Experiment gives SrNb2O6 (P21/c) a band gap of 4.18 eV (powder, UV-vis diffuse reflectance absorption edge). At the vdW-DF-cx level, SrNb2O6 (P-31m) shows a calculated smallest direct gap of 3.655 eV.
According to r²SCAN+D3(BJ), HgGaCl4 (P-1, triclinic) (under 4 GPa pressure) has a calculated smallest direct gap of 3.108 eV.
At the PBEsol level, Cd4ScAlO7 (P63/mmc) shows a calculated smallest direct gap of 0.485 eV.
At the HSE06 level, InGa3As3P (R3m, rhombohedral) shows a calculated smallest direct gap of 1.228 eV.
According to HSE06, Li2RaGeSe4 (I-42m, tetragonal) (ε_[100] = -1.6%, uniaxial) has a calculated smallest direct gap of 2.457 eV, a hole mass (harmonic mean over directions) of 0.824 m_e, an energy relative to the unstrained cell of 0.884 meV/atom and a uniaxial stress, positive in tension of -0.656 GPa.
According to PBEsol+D3(BJ), CH7Ga3O (P-1, triclinic) (under 1.5 GPa pressure) has a calculated smallest direct gap of 2.447 eV.
At the rSCAN level, RbAgC2 (P4/mmm, tetragonal) shows a calculated smallest direct gap of 2.911 eV.
At the r²SCAN+D3(BJ) level, C3S8 (P-1, triclinic) (under 4.5 GPa pressure) shows a calculated smallest direct gap of 1.558 eV.
At the revPBE0 level, InAl5AsSb5 (P3m1, trigonal) shows a calculated smallest direct gap of 1.256 eV.
According to LDA, K2NiF4-type calcium orthogermanate ((100) in-plane biaxial strain of +1.5%, no out-of-plane cell relaxation) has a calculated smallest direct gap of 3.464 eV.
According to HSE06, Pb6STe5 (C2/m, monoclinic) ((010) in-plane biaxial strain of +2%, no out-of-plane cell relaxation) has a calculated smallest direct gap of 1.226 eV.
At the HSEsol level, ZrSiO4 (I41/amd) (+2% biaxial strain in the (110) plane, other dimensions held) shows a calculated smallest direct gap of 6.470 eV.
According to r²SCAN+D3(BJ), C14H12N2S4 (P-1, triclinic) (under 2 GPa pressure) has a calculated smallest direct gap of 0.858 eV.
According to GFN1-xTB (tight binding), Cu4CdHgBr8 (Amm2, orthorhombic) has a calculated smallest direct gap of 2.678 eV.
According to DD-r²SCANH, R-13 (Cmc2_1, orthorhombic) (under 1.5 GPa pressure) has a calculated smallest direct gap of 12.12 eV.
At the HSE06+D3 level, C3Se8 (P-1, triclinic) (under 1 GPa pressure) shows a calculated smallest direct gap of 2.069 eV.
At the r²SCAN+rVV10 level, PbMg7S6Se2 (P3m1, trigonal) (at the lattice parameters of CdMg7S6Se2) shows a calculated smallest direct gap of 2.167 eV.
Experiment gives Mg2GeO4 (spinel, Fd-3m) an optical gap of 5.1 eV (film, spectroscopic ellipsometry). At the HSE06 level, Mg2GeO4 (I4/mmm) (at 16 GPa) shows a calculated smallest direct gap of 5.726 eV and a hole mass (harmonic mean over directions) of 1.137 m_e.
According to B1WC, InGa3P2As2 (P3m1, trigonal) has a calculated smallest direct gap of 1.396 eV.
At the N12 level, Cd4Mg2SeTe5 (Cm, monoclinic) (at the lattice parameters of Hg4Mg2SeTe5) shows a calculated smallest direct gap of 1.000 eV.
At the HISS level, LiNb13O33 (C2/m, monoclinic) (shear strain of +0.75% between the [100] and [010] directions) (remark: doubtful: the cells may differ in a second way, such as a distortion that only some of them made, so their differences needn't come from the stated change) shows a calculated smallest direct gap of 4.466 eV and a hole mass (harmonic mean over directions) of 6.729 m_e.
According to DSH, C4H11NO2S (Pmn21) has a calculated smallest direct gap of 10.59 eV.
At the HSE06+D3 level, C22H14N2 (P2_1/c, monoclinic) (under 4 GPa pressure) shows a calculated smallest direct gap of 2.686 eV and a hole mass (harmonic mean over directions) of 1.594 m_e.
Experiment gives YTaO4 (C2/c) a band gap of 5.0 eV (transmittance). According to rev-vdW-DF2, M'-yttrium tantalate has a calculated smallest direct gap of 4.549 eV.
Experiment gives Kr (Fm-3m) a band gap of 11.6 eV (exciton series limit in absorption and reflection). At the HSE06+D3 level, krypton (Im-3m, cubic) shows a calculated smallest direct gap of 8.642 eV and an energy relative to the hcp structure of 3.82 meV/atom.
At the HSE06 level, zirconium molybdate (P-3m1, trigonal) (under 6 GPa pressure) shows a calculated smallest direct gap of 4.410 eV.
At the HISS level, cubic double perovskite Ba2UZnO6 (under biaxial strain of +1.5% in the (001) plane) shows a calculated smallest direct gap of 4.464 eV.
At the M06 level, Cs4Au2AsP (Amm2) (-2.4% uniaxial strain along [100], other dimensions held) shows a calculated smallest direct gap of 2.134 eV.
According to r²SCAN-L, Ag2CdSiSe3Te (Cm) (at 1.5 GPa) has a calculated smallest direct gap of 0.673 eV.
According to HSE06, Cu2HgSiSeS2Te (Cm, monoclinic) (ε_[001] = +3%, uniaxial) has a calculated smallest direct gap of 1.298 eV, an energy relative to the unstrained cell of 3.855 meV/atom and a uniaxial stress, positive in tension of 1.858 GPa.
Measurements on unstrained C (diamond) find a smallest direct gap of 7.3 eV (E0' transition). According to SCC-DFTB (tight binding), carbon (C2/m, monoclinic) (ε_[100] = -1%, uniaxial) has a calculated smallest direct gap of 7.444 eV.
According to GW (G0W0 from PBE), C7H3F2N (P21/m) (at 1 GPa) has a calculated smallest direct gap of 5.800 eV.